## Si2ON2 in Cmc21
a search for surface states (r²SCAN) results
calculated reach of empty surface states into the gap: 1.07 eV
calculated reach of filled surface states into the gap: 0.15 eV
calculated part of the gap that surface states fill: 1.22 eV

## ThCu3 in No. 194
r2SCAN meta-GGA results
density: 9.84 g/cm³
energy above competing phases: 76 meV/atom
cohesive energy: 4.49 eV/atom
states at Fermi level: 0.48 per eV per atom

## Ca7Zr4ReO16 in No. 1
HSE06 hybrid DFT results
calculated band gap: 1.97 eV

## Ni2Be in I4/mmm
DFT (PBEsol) results
density: 7.62 g/cm³
energy above competing phases: 4 meV/atom
states at Fermi level: 0.60 per eV per atom

## (101) LiBaN surface in No. 131
r2SCAN meta-GGA results
work function: 2.25 eV

## (001) Mn3Co4Ga surface in No. 139
r2SCAN meta-GGA results
adsorption energy of O by r2SCAN: -1.219 eV

## Cs2GeSe3 in C2/m
HSE06 hybrid DFT results
calculated least direct gap: 2.77 eV
calculated band gap with spin-orbit coupling: 2.66 eV

## CaZrSb in P4/nmm, (001) surface
r2SCAN meta-GGA results
surface energy: 0.45 J/m²

## (310) Pb2TeO5 surface in No. 15
r2SCAN meta-GGA results
remark: perhaps lowered by a distortion
surface energy: 0.48 J/m²

## La9Al3N2 in No. 164
r2SCAN meta-GGA results
density: 5.77 g/cm³
energy above competing phases: 44 meV/atom
cohesive energy: 4.64 eV/atom
states at Fermi level: 0.60 per eV per atom

## Zr63Ru in No. 229
r2SCAN meta-GGA results
formation energy: 0.08 eV per atom

## cubic AlP, Ni substituting for Al
r²SCAN, against HSE06's band edges results
defect's donor level, below the conduction-band bottom: 2.16 eV
defect's acceptor level, above the valence-band top: 1.17 eV
defect's deepest level, from the nearer band edge: 1.12 eV
peak of the defect's emission: 0.97 eV
defect's classical barrier to capture: 1.21 eV

## Mn2Fe5 in No. 2
r2SCAN meta-GGA results
volume: 12.4 Å³ per atom

## Cs4Sc3GaP8S28 in No. 5
HSEsol results
magnetic moment: 0.00 μB per atom

## (102) V32N3 surface in No. 10
r2SCAN meta-GGA results
surface energy: 2.70 J/m²

## Sr2Bi2S5 in No. 62
HSE06+D3 results
magnetic moment: 0.00 μB per atom

## Cd3BeO4 in No. 31
HSE06 hybrid DFT results
calculated band gap: 1.85 eV

## ω-Zr in P6/mmm
r2SCAN meta-GGA results
volume: 23.1 Å³ per atom
measured: Zr (Im-3m): volume = 23.72 Å³/atom (diffraction)

## CdC4N2H10Cl4F6 in No. 15
r²SCAN+rVV10 results
shear modulus: 7 GPa
Young's modulus: 19 GPa

## pyrochlore Sc2Si2O7 in No. 227, Mg interstitial
r²SCAN, against HSE06's band edges results
defect's donor level, below the conduction-band bottom: 0.94 eV
defect's deepest level, from the nearer band edge: 1.22 eV

## MgGa5O8 in F-43m
r2SCAN meta-GGA results
calculated band gap: 0.00 eV

## (10-14) TmPt3Ga2 surface in No. 194
r2SCAN meta-GGA results
surface energy: 1.44 J/m²

## Cu3TaTe2Se2 in No. 35
HSE06+D3 results
magnetic moment: 0.00 μB per atom

## AgAsO3 in No. 148
r2SCAN meta-GGA results
calculated least direct gap: 1.02 eV